Simulation summary

Formula, Space group, Case, Functional, Remark, Computed band gap [eV], measured
B2NP, R3m, "(11-20) surface, 5.8 Å film", GGA-PBEsol, -, 1.11, -
C40 niobium disilicide(0001) slab, #180, slab thickness = 4.4 Å, revPBE, -, 0.00, "bulk NbSi2 (P6222): band gap 0 eV (a metal, no gap)"
monoclinic AlAs2In4P3, #8, -, HSE06@PBE, -, 1.31, -
AgP2BiSe6, R-3, "sheet, 3 layers", PBE0@PBE, "doubtful: the k-mesh, or the interpolation on it, may be too coarse", 2.71, "bulk AgP2BiSe6 (R-3): band gap 1.44 eV (single crystal, optical transmission)"
monoclinic AlGaS3(010) slab, #12, slab thickness = 7.2 Å, GGA-PBEsol, -, 1.07, -
rhombohedral AlGa2In2Sb5(11-20) slab, #160, slab thickness = 9.0 Å, HSE, -, 1.26, -
tetragonal O4SiSn, #109, -, PBE0@PBE, -, 5.01, -
tetragonal CsF2K, #123, -, PBEsol+D3(BJ), -, 4.98, -
monoclinic Al2GaInSe3Te, #8, "two-dimensional (2D) nanosheet, 2L", HSE06@PBE, -, 2.13, -
orthorhombic ZrSe2 (zirconium diselenide), #29, "(100)-oriented surface, slab thickness = 6.7 Å", GGA-PBEsol, -, 0.75, "bulk ZrSe2 (1T, P-3m1): band gap 1.1 eV"
cristobalite-like germanium diselenide(110) slab, #122, slab thickness = 8.1 Å, HSE06@PBE, -, 2.37, bulk GeSe2 (amorphous): optical gap 2.1 eV (298 K)
triclinic Cu2S2Se2SnZn, #1, -, HSE06+D3(BJ), -, 1.02, -
In2GaAs2Sb, Imm2, "(010) surface, 19.6 Å film", PBEsol+D3(BJ), -, 0.27, -
cubic perovskite PbSnO3, Pm-3m, -, GGA-PBEsol, doubtful, 1.37, "PbSnO3 (Fd-3m): band gap 2.8 eV (powder, UV-vis diffuse reflectance)"
SnS, Pnma, "(110) surface, 5.6 Å film", LDA, -, 0.83, "bulk SnS (orthorhombic, Pnma): band gap 1.11 eV (single crystal, 77 K, indirect, optical absorption)"
zinc-blende GeSi(110) slab, -, "film thickness: 11.9 Å, termination: H", PBE0@PBE, -, 2.33, "Si0.5Ge0.5 (alloy, amorphous): optical gap 1.45 eV (film, hydrogenated a-Si,Ge:H, about 50 at.% Ge, glow discharge, Tauc plot)"
tetragonal AlCoCuMn(110) slab, #99, slab thickness = 8.3 Å, GGA-PBE, not the ground state, 0.00, -
MgCuAl2, -, "(001) film, about 11 Å thick, with Tl for the outermost Al", r2SCAN+D4, -, 0.00, -
orthorhombic AgAuNa2SeTe, #25, -, GGA-PBEsol, -, 0.00, -
beta-gallium(II) selenide, -, "two-dimensional (2D) nanosheet, 2L", PBE0@PBE, -, 2.93, "GaSe (P63/mmc): band gap 3.5 eV (film, doped, 1 layer, 77 K, scanning tunnelling spectroscopy)"
tetragonal rutile stannic oxide, -, -, revPBE, -, 1.08, "band gap 3.8 eV (rutile, powder, UV-vis-NIR diffuse reflectance)"
hcp copper(0001) slab, -, slab thickness = 12.6 Å, vdW-DF-cx, -, 0.00, "bulk Cu (phase not stated): band gap 0 eV (a metal, no gap)"
orthorhombic InO2S2Ta(100) slab, #65, slab thickness = 10.1 Å, GGA-PBE, -, 0.00, -
ZrTiS6, Pm, -, HSE, -, 1.49, -
trigonal AlB3N4(11-20) slab, #156, slab thickness = 6.8 Å, HSE, -, 3.41, -
Cs3Mg3Br5Cl4, P-1, -, PBE0@PBE, -, 6.14, -
MgCu3, R-3m, "(11-20) surface, 4.1 Å film", GGA-PBEsol, -, 0.00, -
wurtzite ZnO, P63mc, "(10-10) surface, 8.4 Å film", GGA-PBEsol, -, 1.02, "bulk ZnO (hexagonal, P63mc): band gap 3.3 eV"
wurtzite CdTe, P63mc, "(10-10) surface, 8.1 Å film", HSE, -, 2.13, "CdTe (P63mc): band gap 1.47 eV (film, UV-Vis absorption)"
cubic CdNa2Pb(110) slab, #216, slab thickness = 8.0 Å, WC, -, 0.00, -
GeSiO4, C2/m, -, HSE06@PBE, -, 5.69, -
Cd2ZnSSe2, Cm, "(010) surface, 6.3 Å film", GGA-PBE, -, 1.65, -